Calculated properties

Zr3Co3Ge2Si (P-6, hexagonal) by DFT (PBEsol) => N(E) within ~0.2 eV of EF 0.708 states/eV per atom, spin polarization P close to the Fermi level 5.05 %, maximum spin magnetic moment on a single atom 0.172 Bohr magnetons
ScPO4 (I-4) by DFT (PBE) (remark: doubtful) => effective mass of electrons 5.98 m_e
Y2Mn2O7 (Fd-3m, cubic), (110) biaxial strain, ε∥ = +2%, ε⊥ = 0 by DFT (PBEsol) => net magnetic moment μ 0.5 μ_B/atom; vs experimental value: unstrained Y2Mn2O7 (Fd-3m): saturation moment per atom = 0.4818 μB (powder, 5 K, magnetization versus field)
GeS (R3m, rhombohedral) by PW91 => frequency of the lowest Γ-point optical mode (negative values denote imaginary frequencies) 123.5 cm⁻¹
monoclinic InSe (C2/m, monoclinic) by GW (G0W0@LDA) => calculated bandgap energy 1.0 eV; vs experimental value: InSe (γ, R3m): band gap = 1.29 eV
AgNbO3 (Fd-3m, cubic) by DFT (r2SCAN) => E_f -2.0 eV per atom
PbSrF2I2 (R-3m, rhombohedral) by DFT (PBEsol) => calculated minimum direct energy gap 2.992 eV
FeNi3 (Cmmm, orthorhombic), same cell size and shape as PdNi3 by LAK => net magnetic moment μ 1.3 μ_B/atom; vs experimental value: unstrained Fe0.25Ni0.75 (Pm-3m): saturation moment per atom = 1.22 μB (single crystal, 300 K, atomically ordered, volume magnetization)